Crystal & Space group & Case & Theory & Calculated band gap [eV] & measured \\
\hline
KV2O4(IO3)3 & Ima2 & on the r2SCAN structure & an optimally tuned hybrid with spin-orbit coupling & 3.42 & - \\
Li$_2$PbGeS$_4$ & #121 & on the r2SCAN structure & CAM-B3LYP & 5.64 & band gap = 2.41 eV \\
NbBr$_5$ (niobium pentabromide) & #2 & - & vdW-DF-cx & 1.51 & NbBr5 (phase not stated): band gap = 2.0 eV \\
Li$_2$In$_2$SiS$_6$ & #9 & - & PBE & 2.12 & band gap = 3.61 eV (powder) \\
Y-211 (Y211) & - & - & r2SCANh & 3.03 & - \\
pyrite-type platinum diarsenide & - & on the r2SCAN structure & CAM-B3LYP & 2.65 & band gap = 0.5 eV (ceramic, thermal gap, approximate, resistivity vs temperature) \\
iron(II) aluminate spinel & - & - & HSEsol & 3.34 & - \\
CsLu7Se11 & Cmce & on the r2SCAN+rVV10 structure & PBE0 & 2.91 & - \\